Calculated properties

Task: estimate the r2SCAN result for LaIrPH (P4/nmm).
Answer: incompressibility 114 GPa

Task: estimate the r2SCAN result for orthorhombic CrReB (Ima2).
Answer: incompressibility 285 GPa

Q: What does r²SCAN+U give for orthorhombic DyYFe₂O₆ (Pmc2₁)?
A: The incompressibility is 195 GPa.

Task: estimate the r²SCAN+rVV10 result for orthorhombic KMnO₂ (Cmcm).
Answer: incompressibility 44 GPa

Q: What does r²SCAN+rVV10 give for orthorhombic Ca₅Sb₃?
A: The incompressibility is 40 GPa.

Task: estimate the r2SCAN result for GdZnSn2 (P4/nmm).
Answer: incompressibility 65 GPa

Task: estimate the PBE result for hexagonal YOs₃B₂ (P6/mmm).
Answer: incompressibility 258 GPa

Task: estimate the r2SCAN result for Cu3Sn (Pm-3m).
Answer: incompressibility 126 GPa
Experiment gives Cu3Sn (Pmmn) a bulk modulus of 113.8 GPa (ultrasonic pulse-echo).